Simulation summary

Formula & Symmetry & measured & Theory & Volume [Å3/atom] \\
\hline
Zr$_2$Pt$_2$SiGe$_3$ & Pmm2, No. 25 & - & LDA & 16.5 \\
BiSb3O4Br4 & I4mm & - & LDA & 19.1 \\
Nb$_5$VN$_6$ & P-6, No. 174 & - & MACE-MPA-0 (machine-learned potential) & 11.2 \\
Na$_4$InVO$_6$ & Cm, No. 8 & - & PBE+U & 15.7 \\
Cs$_{12}$O$_2$Br$_5$Cl$_3$ & R32, No. 155 & - & SevenNet-0 (machine-learned potential) & 44.0 \\
Sc$_4$InN$_5$ & C2/m, No. 12 & - & PET-MAD-S 1.6+D3(BJ) (machine-learned potential) & 11.4 \\
In$_3$AsSb$_2$ & P3m1, No. 156 & - & PET-OMAD-S (machine-learned potential) & 32.4 \\
InGa$_4$As$_4$Sb & R3m, No. 160 & - & PBEsol & 25.0 \\
CaCo$_2$As$_2$ & I4/mmm, No. 139 & - & PET-OMat-S (machine-learned potential) & 16.5 \\
rock salt hafnium carbide & Fm-3m, No. 225 & - & PET-OMAD-S (machine-learned potential) & 12.2 \\
CoFe & Pm-3m, No. 221 & volume = 11.66 Å³/atom (diffraction) & PBEsol & 10.9 \\
GaAl2N3 & P-3m1 & - & PBEsol & 8.7 \\
WC-type molybdenum mononitride & - & MoN (P63mc): volume = 10.01 Å³/atom (diffraction) & PBEsol & 9.9 \\
Mo$_2$S$_3$Se & Cm, No. 8 & - & PET-OMat-S+D3(BJ) (machine-learned potential) & 17.9 \\
GeSnSi$_4$N$_8$ & Pm, No. 6 & - & PBEsol & 11.7 \\
Fe3CoPdNi & Cm & - & EAM (force field) & 12.1 \\
Pb4TeS3 & Pm-3m & - & PBEsol & 27.8 \\
Hf$_2$GeSi$_3$N$_8$ & Pm, No. 6 & - & PBEsol & 12.6 \\
GaAlAs$_2$ & Cm, No. 8 & - & PBE+D3(BJ) & 23.0 \\
Sc$_4$AlN$_5$ & C2/m, No. 12 & - & SevenNet-0 (machine-learned potential) & 10.9 \\
Al2Ga2P3As & Cm & - & LDA & 20.6 \\
Zn$_3$SO$_2$ & Cmc2$_1$, No. 36 & - & PBEsol & 13.8 \\
Ti2GeO6 & C222 & - & rigid-ion Morse (force field) & 18.5 \\
WMoSi$_4$ & C2/m, No. 12 & - & PBE & 13.7 \\
Heusler VMn2Al & Fm-3m & - & SevenNet-l3i5 (machine-learned potential) & 12.3 \\
Al3Ga3As4Sb2 & Cm & - & PBE & 25.6 \\
B2 RuZr & Pm-3m, No. 221 & volume = 17.21 Å³/atom (diffraction) & SevenNet-l3i5 (machine-learned potential) & 17.7 \\
InSe (indium monoselenide) & Pnnm, No. 58 & - & PBEsol & 25.5 \\
Mn$_2$NiO$_3$ & P-3m1, No. 164 & - & MACE-MPA-0 (machine-learned potential) & 11.0 \\
TaNbAs$_2$P$_2$ & Cm, No. 8 & - & PBEsol & 16.6 \\
HfPtS4 & C2/m & - & rev-vdW-DF2 & 20.3 \\
TaNbGa$_6$ & Cmme, No. 67 & - & PBE & 16.1 \\